Computed values

Task: estimate the rev-vdW-DF2 result for SnReS2Se2 in P3m1.
Answer: volume per atom 21.9 Å³/atom

In experiments on unstrained SrTiO3 (Pm-3m), the volume is 11.91 Å³/atom (diffraction).
Q: What does SevenNet-l3i5 (machine-learned potential) give for cubic perovskite strontium titanium trioxide (under biaxial strain of +0.8% in the (001) plane)?
A: The volume per atom is 12.4 Å³/atom.

Q: What does PBE+D3(BJ) give for Sn2Pt2S7Se in P3m1?
A: The volume per atom is 20.4 Å³/atom.

When unstrained InTe (Fm-3m) is measured, the volume is 29.22 Å³/atom (diffraction).
Q: What does r2SCAN+rVV10 give for indium(II) telluride in P6_3/mmc (-0.75% uniaxial strain parallel to [11-20])?
A: The volume per atom is 35.8 Å³/atom.

Q: What does MACE-MPA-0 (machine-learned potential) give for HMoTi in Cm?
A: The volume per atom is 11.6 Å³/atom.

Q: What does r2SCAN meta-GGA give for AlAs3In2 in Pm (-1.2% uniaxial strain parallel to [100])?
A: The volume per atom is 26.3 Å³/atom.

When unstrained Cs2SnCl6 (Fm-3m) is measured, the volume is 30.77 Å³/atom (diffraction).
Task: estimate the PET-OMAD-S+D3(BJ) (machine-learned potential) result for vacancy-ordered double perovskite Cs2SnCl6 in Fm-3m (+1% biaxial strain in the (001) plane).
Answer: volume per atom 28.5 Å³/atom

As measured, CoNbO4 (C2/m) at ambient pressure has a volume of 11.76 Å³/atom (diffraction).
Q: What does DFT (PBEsol) give for CoNbO4 in Cmmm (at 5 GPa)?
A: The volume per atom is 9.8 Å³/atom.

Task: estimate the DFT (PBE) result for Sc2GeSi in Amm2 (+1% biaxial strain in the (001) plane).
Answer: volume per atom 19.0 Å³/atom

Q: What does PBE+U give for Mn2O6W in Cmce?
A: The volume per atom is 11.5 Å³/atom.

Q: What does DFT (PBE) give for BaHf2O6Sr in Amm2?
A: The volume per atom is 14.4 Å³/atom.

Q: What does DFT (PBE) give for CdSeSn2Te2 in P2_1/m?
A: The volume per atom is 29.8 Å³/atom.

Q: What does DFT (PBE) give for Co2In4Nd2Tm3 in Pbam?
A: The volume per atom is 23.7 Å³/atom.

Q: What does optB88-vdW give for PtCd2Zn in P4/mmm (+2% uniaxial strain along [001])?
A: The volume per atom is 18.7 Å³/atom.

Task: estimate the DFT (PBE) result for AgCuSn in I4/mmm (-1% uniaxial strain parallel to [110]).
Answer: volume per atom 19.0 Å³/atom

Task: estimate the DFT (PBE) result for Co3NTl in Pm-3m (ferromagnetic (111) planes stacked antiferromagnetically).
Answer: volume per atom 11.6 Å³/atom

Task: estimate the vdW-DF-cx result for FeLaSi in P4/nmm (-4.5% uniaxial strain parallel to [001]).
Answer: volume per atom 18.8 Å³/atom

Task: estimate the PET-OMat-S (machine-learned potential) result for GeSi4C5 in Cm (+3% biaxial strain in the (100) plane).
Answer: volume per atom 11.6 Å³/atom

Q: What does DFT-LDA give for AlCdGa3MgO8 in R3m?
A: The volume per atom is 10.6 Å³/atom.

As measured, HfO2 (P21/c) has a volume of 11.53 Å³/atom (diffraction).
Task: estimate the DFT (PBE) result for hafnium(IV) oxide in Pca2_1.
Answer: volume per atom 11.2 Å³/atom

Task: estimate the WC result for cubic BaMoO3.
Answer: volume per atom 13.0 Å³/atom

Experiment gives unstrained Bi2BrEuO4 (P4/mmm) a volume of 17.46 Å³/atom (diffraction).
Task: estimate the DFT (PBE) result for Bi2BrEuO4 in P4/mmm (under biaxial strain of -1.2% in the (001) plane).
Answer: volume per atom 18.1 Å³/atom

In the lab, TiSe2 (P-3m1) shows a volume of 21.80 Å³/atom (diffraction).
Task: estimate the rev-vdW-DF2 result for 1T-titanium(IV) selenide.
Answer: volume per atom 21.4 Å³/atom

In the lab, unstrained SiO2 (C2221) shows a volume of 15.08 Å³/atom (diffraction).
Q: What does BKS (force field) give for orthorhombic tridymite (SiO2) in C2221 (+1% uniaxial strain along [100])?
A: The volume per atom is 15.0 Å³/atom.

Task: estimate the vdW-DF-cx result for Al2P7Sc5 in C2/m (under biaxial strain of +2% in the (010) plane).
Answer: volume per atom 18.5 Å³/atom

Q: What does DFT (PBEsol) give for HfMoN2 in P-6 (+3% uniaxial strain parallel to [0001])?
A: The volume per atom is 11.6 Å³/atom.

Task: estimate the r2SCAN meta-GGA result for In4NAs2Sb in Pmm2.
Answer: volume per atom 26.1 Å³/atom

Q: What does rSCAN give for CLi4SrTe in R3m?
A: The volume per atom is 18.2 Å³/atom.

As measured, MgY (Pm-3m) has a volume of 27.65 Å³/atom (diffraction).
Task: estimate the DFT (PBE) result for B2 MgY in Pm-3m.
Answer: volume per atom 27.5 Å³/atom

Task: estimate the PW91 result for cubic Laves phase LuAl2 in Fd-3m.
Answer: volume per atom 19.3 Å³/atom

As measured, unstrained BaTiO3 (Pm-3m) has a volume of 12.86 Å³/atom (diffraction).
Task: estimate the DFT (PBE) result for cubic perovskite barium metatitanate (under biaxial strain of +1% in the (001) plane).
Answer: volume per atom 13.2 Å³/atom

Task: estimate the MACE-MPA-0 (machine-learned potential) result for CInV2 in P6_3/mmc (+3% uniaxial strain parallel to [1-100]).
Answer: volume per atom 13.7 Å³/atom